First-principles data

| Compound | Space group | Case | measured | Method | Result |
|---|---|---|---|---|---|
| InGd3N | Pm-3m, #221 | - | - | DFT-PBE | E_form -0.9 eV/atom |
| Bi2TeI | R-3m | - | - | r²SCAN+D4 | average volume per atom 38 A^3/atom |
| Zn2PdO4 | Imma | - | - | DFT-HSE06 | calculated bandgap energy 1.5 eV |
| PbRhMgDy | F-43m, #216 | - | - | DFT-r2SCAN | E_form -0.4 eV/atom |
| FeNi2SbO6 | R3, #146 | - | - | r²SCAN+U | average volume per atom 11 A^3/atom |
| HgCuNa2F7 | Imma, #74 | - | - | DFT-r2SCAN | ρ 5.06 g/cm^3; energy relative to competing phases -7 meV per atom; cohesive energy E_c 3.33 eV/atom |
| ZrTi2Ru | P4/mmm | - | - | the learned potential PET-MAD, at its own relaxed structure and not DFT's | equilibrium volume predicted by a machine-learned interatomic potential 17.46 A^3/atom; formation energy ΔE_f with structures relaxed and evaluated by a machine-learned interatomic potential -0.421 eV/atom; energy relative to competing phases from a machine-learning potential at its own optimized geometries 35 meV per atom |
| Ba2BN2Br | R-3m, #166 | - | - | DFT-r2SCAN | magnetic moment per atom 0.0 μB per atom |
| NbAgCs2S4 | I-4, #82 | - | - | r²SCAN with spin-orbit coupling | r2SCAN+SOC band gap 1.63 eV |
| Co2LaGeC | Cmcm, #63 | - | - | DFT-r2SCAN | E_form -0.3 eV/atom |
| FeNi2LiO4 | P2/c, #13 | - | - | DFT-HSE06 | calculated smallest direct band-gap energy E_g,dir 3.34 eV; ρ 5.64 g/cm^3 |
| MnCl2 | Pnnm | transition: Néel | MnCl2 (R-3m): Néel temperature = 1.96 K (by heat capacity measurements) | r²SCAN+U fit to orders, Monte Carlo | T_N from exchange constants fitted to spin-configuration energies 91 K |